v2-sregTM predicts that a BaGa(100) slab (space group #139) (d_slab = 11.0 Å) has a work function of 3.14 eV.
In experiments on bulk BiSb3Te6 (alloy, R-3m), the band gap is 0.17 eV (FTIR absorption edge). HISS gives a BiSb3Te6(010) slab (space group #11) (d_slab = 4.3 Å) a calculated band gap of 1.72 eV.
MACE-MPA-0 (machine-learned potential) predicts that the point defect Mn_Si in stannite Cu2HgSiTe4 (space group #121) (1 in every 4 substituted) has a substitution energy of 0.11 eV.
LDA gives AlIn2Ga3PAs5 (space group #146) a volume of 23.4 Å³/atom.
HISS predicts that a Pt2NiSi4(11-20) slab (space group #166) (d_slab = 5.7 Å) has a work function of 5.04 eV.
r²SCAN gives the neutral point defect O_i in Ga4Al4N7As (space group #8) (supercell of 32 atoms) a largest shift of a host atom of 0.446 Å.
PBEsol predicts that the neutral point defect V_S (site 3 of 8) in BePbZn6S8 (space group #8) (32 atoms per supercell, pure elements as reference) has a formation energy of 1.79 eV.
HISS+SOC predicts that the (100) surface of Li4CuNBr2 (space group Immm) (3.6 Å film) has a calculated smallest direct gap of 3.438 eV.
r2SCAN+SOC gives the point defect Se_Sb (site 1 of 4) in Al6NAsSb4 (space group #5) (1 in every 16 substituted) a calculated gap between filled and empty levels of 0.000 eV.
r²SCAN gives the (101) surface of YSc2Pd3 (space group P4/mmm) (9.4 Å film) a work function of 3.41 eV.
HSE06 gives Ni9Ga3BC2 (space group P-3m1) a calculated band gap of 0.00 eV.
PBEsol gives Fe3PtNi2 (space group #123) a transverse speed of sound in a polycrystal of 3.081 km/s and an elastic Debye temperature of 450.0 K.
HLE17 gives the (001) surface of MnPd4 (space group I4/m) (5.9 Å film) (remark: not the ground state) a calculated band gap of 0.00 eV.
r2SCAN+rVV10 gives a La2CrAl3(10-10) slab (space group #194) (d_slab = 14.8 Å) a work function of 2.91 eV.
HSE06 gives a KFeCl4(001) slab (space group #14) (d_slab = 14.6 Å) a net magnetic moment of 0.83 μB/atom.
r2SCAN+D3(BJ)-ATM predicts that Y2PdGa (space group #225) has a density of states within about 0.2 eV of the Fermi level of 0.608 states/eV per atom and a mean Fermi velocity of 4.882 10⁵ m/s.
r²SCAN predicts that Sb substituting for S (4-fold site) in Ba2Cu3VS6 (space group C2/c) (1 in 12) has a lattice constant a of 15.38 Å, a lattice constant b of 9.013 Å, a lattice constant c of 10.86 Å, a mean distance from the doped site to its 4 nearest neighbours of 2.572 Å and a change in volume per atom of 2.580 %.
r2SCAN+rVV10 gives the neutral point defect Mg_Ga (site 2 of 2) in Mg3Ga2GeO8 (space group #8) (28 atoms per supercell, pure elements as reference) a formation energy of 0.38 eV.
r²SCAN predicts that the point defect Al_Ga in BaMg2Ag2Ga2 (space group #166) (1 in every 8 substituted) has a substitution energy of 0.37 eV.
PBEsol gives a La5FeAg2(010) slab (space group #55) (d_slab = 12.2 Å) a work function of 3.09 eV.
MACE-MPA-0 (machine-learned potential) gives Pd2P (space group #36) (remark: doubtful: it relaxed to a cell whose proportions differ from the given one's by over 8%) a lowest optical phonon at the zone centre (negative if imaginary) of 45.28 cm⁻¹.
PET-OMAD-S (machine-learned potential) predicts that a neutral Mg-on-Ga antisite (9-fold site) in Mg2Ga5 (space group I4/mmm) (28-atom cell, Ga-rich) has a formation energy of 0.36 eV.
PBEsol predicts that the neutral point defect V_Au (site 1 of 4) in Au4In3Sb3 (space group #156) (30 atoms per supercell, pure elements as reference) has a formation energy of 0.71 eV.
PBEsol predicts that Ag substituting for Cu in CuHfP2 (space group P4/nmm) (1 in 8) has a density of states within about 0.4 eV of the Fermi level of 0.288 states/eV per atom.